First-principles data

When Pb2SeTe (space group P4mm) is calculated with PBEsol (remark: without LO-TO splitting), the highest Γ-point phonon frequency is 98 1/cm.

When an atomically thin sheet of TiSSe (in-plane strain: +3%, biaxial) is calculated with PET-OMat-S (machine-learned potential) (remark: without LO-TO splitting), the highest Γ-point phonon frequency is 332 1/cm.

We ran PBE+SOC on cubic lithia (space group Pn-3m) (remark: without LO-TO splitting) and found that its highest Γ-point phonon frequency is 727 1/cm. In experiments on Li2O (antifluorite, Fm-3m), the highest zone-centre phonon is 520 cm⁻¹ (powder, Raman spectroscopy).

When B20 cobalt monosilicide (space group P2₁3) ((001) plane strained biaxially by +1%) is calculated with AM05 (remark: without LO-TO splitting), the highest Γ-point phonon frequency is 449 1/cm. Measurements on unstrained CoSi (B20 cubic, P213) find a highest zone-centre phonon of 423.4 cm⁻¹ (single crystal, 40 K, inelastic neutron scattering).

We ran PBE on orthorhombic GeSiO₄ (space group Cmmm) (remark: without LO-TO splitting) and found that its highest Γ-point phonon frequency is 846 1/cm.

When cubic magnesium sulphide (space group F-43m) (ε = +1.5% along [111], all other strain components zero) is calculated with r2SCAN (remark: without LO-TO splitting), the highest Γ-point phonon frequency is 329 1/cm. Experiment gives unstrained MgS (Fm-3m) a highest zone-centre phonon of 240 cm⁻¹ (infrared spectroscopy).

When rhombohedral Ta₂Nb₃N₅ (space group R-3m) is calculated with PET-MAD-S 1.6 (machine-learned potential) (remark: without LO-TO splitting), the highest Γ-point phonon frequency is 543 1/cm.

We ran LDA on a sheet of SnPtSe4 (+2% biaxial strain in its plane) (remark: without LO-TO splitting) and found that its highest Γ-point phonon frequency is 235 1/cm.

When an atomically thin sheet of TiSnS₄ is calculated with r2SCAN (remark: without LO-TO splitting), the highest Γ-point phonon frequency is 375 1/cm.

When rhombohedral ScGa₂Al₂N₅ (space group R3m) is calculated with SevenNet-l3i5 (machine-learned potential) (remark: without LO-TO splitting), the highest Γ-point phonon frequency is 758 1/cm.

We ran MACE-MPA-0 (machine-learned potential) on NbWCo6 (space group P-6m2) (remark: without LO-TO splitting) and found that its highest Γ-point phonon frequency is 265 1/cm.

When hexagonal bismuth telluride bromide (space group P6₃mc) is calculated with rVV10 (remark: without LO-TO splitting), the highest Γ-point phonon frequency is 157 1/cm. As measured, BiTeBr (ambient-pressure layered phase, BiTeI type, P3m1) has a highest zone-centre phonon of 152 cm⁻¹ (single crystal, 300 K, Raman spectroscopy).

When cubic TaNb (space group Pm-3m) is calculated with MACE-MPA-0 (machine-learned potential) (remark: without LO-TO splitting), the highest Γ-point phonon frequency is 182 1/cm.

We ran PBEsol on tetragonal titania (space group P4₂/nmc) (remark: without LO-TO splitting) and found that its highest Γ-point phonon frequency is 674 1/cm. Experiment gives TiO2 (rutile, P42/mnm) a highest zone-centre phonon of 826 cm⁻¹ (B2g, highest Raman-active mode).

We ran LDA on cubic Li₂AuGa (space group F-43m) (remark: without LO-TO splitting) and found that its highest Γ-point phonon frequency is 410 1/cm.

When orthorhombic InAlPSb (space group Pmm2) ((001) plane strained biaxially by -1%) is calculated with PET-OMat-S (machine-learned potential) (remark: without LO-TO splitting), the highest Γ-point phonon frequency is 361 1/cm.

When tetragonal Sr₂TiRuO₆ (space group I4/m) is calculated with PBE (remark: without LO-TO splitting), the highest Γ-point phonon frequency is 766 1/cm.

When MnFe3 (space group Pmm2) is calculated with MEAM (force field) (remark: without LO-TO splitting), the highest Γ-point phonon frequency is 253 1/cm.

When Ga4Te2SeS (space group P3m1) is calculated with PBE+D3(BJ) (remark: without LO-TO splitting), the highest Γ-point phonon frequency is 294 1/cm.

When cubic SrTiO3 (space group Pm-3m) (+1.5% biaxial strain in the (001) plane, other dimensions held) is calculated with PBE (remark: without LO-TO splitting), the highest Γ-point phonon frequency is 493 1/cm. Experimentally, unstrained SrTiO3 (cubic perovskite, Pm-3m) has a highest zone-centre phonon of 546.1 cm⁻¹ (single crystal, 300 K, FTIR reflectivity).

When zinc-blende gallium(III) phosphide (space group F-43m) (ε = +2% along [110], all other strain components zero) is calculated with r2SCAN (remark: without LO-TO splitting), the highest Γ-point phonon frequency is 358 1/cm. In experiments on unstrained GaP (zinc blende, F-43m), the highest zone-centre phonon is 367 cm⁻¹ (Raman spectroscopy).

We ran PET-OMAD-S (machine-learned potential) on hexagonal NbMoN₂ (space group P6₃/mmc) (remark: without LO-TO splitting) and found that its highest Γ-point phonon frequency is 580 1/cm.

When rhombohedral ZnRuAs₂ (space group R3m) is calculated with MACE-MPA-0 (machine-learned potential) (remark: without LO-TO splitting), the highest Γ-point phonon frequency is 246 1/cm.

We ran PET-OMat-S (machine-learned potential) on rhombohedral Hf₂ZrGe₂O₁₀ (space group R3m) (remark: without LO-TO splitting) and found that its highest Γ-point phonon frequency is 578 1/cm.